Simulation summary

When rock salt Al0.67Sc0.33N with Mg on 8.33% of the cation sites and Si on 8.33% of the cation sites (stress-free, one quasi-random Al24Sc16Si4Mg4N48 cell) is calculated with LDA (remark: not checked against measurements), the unit-cell edge length a is 4.184 Å.
When perovskite-type BaTiO$_{3}$ in which 1 Ba are replaced by La and 1 Ba by K, per 8 formula units (lowest arrangement found, stress-free, space group Cm, pseudocubic axes a ≤ b ≤ c) is calculated with r²SCAN+rVV10 (remark: not checked against measurements), the unit-cell edge length a is 3.975 Å, the b lattice parameter is 3.975 Å, the c-axis lattice constant is 3.985 Å, the volume per formula unit is 62.96 Å^3, the average M–X–M angle between connected octahedra is 172.4 ° and the largest departure of a unit-cell angle from 90° is 0.1 °.
When rocksalt-structured ZnO with substitutional Ga (12.5% of cation sites) and charge-compensating cation vacancies (6.25% of cation sites) (stress-free, one quasi-random Zn39Ga6O48 cell) is calculated with r²SCAN+rVV10, the unit-cell edge length a is 4.239 Å.
When AlN, layered hexagonal, buckling suppressed by constraint, cation-site dopants Ca (8.33%) and Hf (8.33%) (clamped to the wurtzite phase's (0001) plane at 0% biaxial strain, one quasi-random Al40Ca4Hf4N48 cell) is calculated with LDA (remark: not checked against measurements), the unit-cell edge length a is 3.185 Å and the c-axis lattice parameter is 4.474 Å.
When polar orthorhombic (Pca21) ZrO$_{2}$ with Y on 12.5% of the cation sites and compensating vacancies on 3.12% of the O sites ((001) film at 0% biaxial strain, one quasi-random Zr28Y4O62 cell) is calculated with LDA (remark: not checked against measurements; a more distorted form of the stress-free polar phase is lower), the unit-cell edge length a is 5.220 Å, the unit-cell parameter b is 5.056 Å and the c-axis lattice parameter is 5.102 Å.
We ran r²SCAN+rVV10 on Zn$_{0.67}$Mg$_{0.33}$O in the NaCl (B1) structure containing 16.7% strontium on the metal sites (stress-free, one quasi-random Zn24Mg16Sr8O48 cell) (remark: not checked against measurements) and found that its unit-cell edge length a is 4.439 Å.
When CoAl (Pm-3m) at ambient pressure is measured, a = 2.86 Å. When CoAl (Pm$\bar{3}$m, cubic) (under a constant hydrostatic pressure of 8 GPa) is calculated with r2SCAN, the lattice parameter along the a axis is 2.785 Å.
As measured, GaN (F-43m) has a = 4.49 Å. We ran PBEsol on GaN (F$\bar{4}$3m, cubic) and found that its lattice parameter along the a axis is 4.502 Å.
When TiAl (P4/mmm, tetragonal) (L10 structure) is calculated with PBEsol, the lattice parameter along the a axis is 3.955 Å and the c-axis lattice parameter is 4.040 Å.
Experimentally, Sc3OsC4 (Immm) has a = 3.328, b = 4.48, c = 12.359 Å (powder X-ray diffraction, on the paper's own axes). We ran PBEsol on Sc$_{3}$OsC$_{4}$ (Immm, orthorhombic) (remark: the lattice has imaginary phonons at 295 K in one or more functionals) and found that its lattice parameter along the a axis is 3.3064 Å, its b-axis lattice constant is 4.4512 Å and its c-axis lattice parameter is 12.2589 Å.
We ran PBEsol on perovskite SrZrO3 with 1 Al for Zr and 1 Ta for Zr in 8 formula units (lowest arrangement found, stress-free, space group P-1, pseudocubic axes a ≤ b ≤ c) (remark: not checked against measurements) and found that its unit-cell edge length a is 4.038 Å, its b lattice parameter is 4.039 Å, its c-axis lattice constant is 4.048 Å, its volume per formula unit is 66.02 Å^3, its average M–X–M angle between connected octahedra is 160.3 ° and its largest departure of a unit-cell angle from 90° is 0.1 °.
We ran r²SCAN+rVV10 on layered hexagonal (held flat) AlN with Li on 4.17% of the cation sites and Si on 8.33% of the cation sites (stress-free, one quasi-random Al42Si4Li2N48 cell) (remark: not checked against measurements) and found that its unit-cell edge length a is 3.281 Å and its c-axis lattice parameter is 4.120 Å.
We ran LDA on zb-BeO:Zn with Zn on 41.7% of cation sites (stress-free, one quasi-random Be28Zn20O48 cell) (remark: not checked against measurements) and found that its unit-cell edge length a is 4.063 Å.
When Li+Y co-substituted ZnO in the zinc blende structure (cation site fractions: Li 16.7%, Y 16.7%) (stress-free, one quasi-random Zn32Li8Y8O48 cell) is calculated with r2SCAN (remark: not checked against measurements), the unit-cell edge length a is 4.621 Å.
When zinc blende ZnO with La on 8.33% of the cation sites and compensating vacancies on 4.17% of the cation sites (stress-free, one quasi-random Zn42La4O48 cell) is calculated with r2SCAN (remark: not checked against measurements), the unit-cell edge length a is 4.605 Å.
We ran r²SCAN+rVV10 on Sr+Zr co-substituted GaN in the zinc blende structure (cation site fractions: Sr 12.5%, Zr 12.5%) (stress-free, one quasi-random Ga36Sr6Zr6N48 cell) (remark: not checked against measurements) and found that its unit-cell edge length a is 4.676 Å.
We ran LDA on rock salt ZnO with Ce on 2.08% of the cation sites and compensating vacancies on 2.08% of the cation sites (stress-free, one quasi-random Zn46CeO48 cell) (remark: not checked against measurements) and found that its unit-cell edge length a is 4.229 Å.
We ran PBEsol on the polar Pca2₁ phase of Hf$_{0.25}$Zr$_{0.75}$O$_{2}$ with 6.25 cat.% Ti (stress-free, one quasi-random Zr23Hf7Ti2O64 cell) (remark: not checked against measurements) and found that its unit-cell edge length a is 5.242 Å, its unit-cell parameter b is 5.023 Å and its c-axis lattice parameter is 5.050 Å.
When NaCl-type MgO supercell (16 f.u.) with 1 Ge substituting for Mg and 1 Mg vacancy (lowest arrangement found, stress-free, space group I4/mmm, pseudocubic axes a ≤ b ≤ c) is calculated with LDA (remark: not checked against measurements), the unit-cell edge length a is 4.156 Å, the b lattice parameter is 4.156 Å, the c-axis lattice constant is 4.164 Å and the volume per formula unit is 17.98 Å^3.
When polar orthorhombic (Pca21) HfO2 with Al on 6.25% of the cation sites and Mo on 3.12% of the cation sites (stress-free, one quasi-random Hf29Al2MoO64 cell) is calculated with PBEsol (remark: not checked against measurements), the unit-cell edge length a is 5.235 Å, the unit-cell parameter b is 4.985 Å and the c-axis lattice parameter is 5.023 Å.
We ran r²SCAN+rVV10 on zb-BeO:Mg with Mg on 50% of cation sites (stress-free, one quasi-random Be24Mg24O48 cell) (remark: not checked against measurements) and found that its unit-cell edge length a is 4.174 Å.